Calculated properties

compound & space group & case & theory & volume [A^3/atom] & experiment \\
\hline
FeOCl (iron(III) oxychloride) & P2/c & uniaxial [100] strain of +1% & rev-vdW-DF2 & 16.0 & unstrained FeOCl (Pmmn): volume 16.47 Å³/atom (diffraction) \\
D022 niobium trialuminide & I4/mmm & - & PET-MAD-S 1.6 (machine-learned potential) & 15.8 & - \\